formula; symmetry; system; theory; formation energy from the elements [eV atom⁻¹]; observed
BaMn₂N₂; P3; -; r²SCAN; -0.6; -
Ca3TiOS4; P-1; -; r²SCAN; -2.4; -
CoGaSe₃; P3̄m1; -; r2SCAN+rVV10; -0.5; -
AsHfMg₂; Pm; -; r2SCAN+rVV10; -0.5; -
Bi₃ScSn₂; R3m; -; r2SCAN+rVV10; -0.1; -
Au₂CuSe₄Ti; P2₁/m; -; r2SCAN+rVV10; -0.4; -
MoO₇SnTe; P1; -; r²SCAN; -1.7; -
Al₃C; R3̄m; spin polarisation off; r²SCAN; 0.1; -
O₁₅Rh₂Te₆; R3̄; -; HSE06+D3; -0.9; -
Co₂FeSi; Fm3̄m; -; r2SCAN+rVV10; -0.4; formation enthalpy = -154 kJ/mol (powder, 298 K, high-temperature direct synthesis calorimetry)
In₂S₅Sn; P1̄; -; r2SCAN+rVV10; -0.6; -
BiNNi₃; Pm3̄m; -; r2SCAN+rVV10; 0.1; -
PtSn₃Ta₂; P4/mmm; -; r²SCAN; 0.5; -
NiPd₂Zn; P4/mmm; -; r²SCAN; -0.3; -
NiS₅TiY; P3; -; r2SCAN+rVV10; -1.4; -
KNaTiF6; P4/nmm; -; r²SCAN; -3.5; -
B₂La₃; P4/mbm; spin polarisation off; r²SCAN; -0.3; -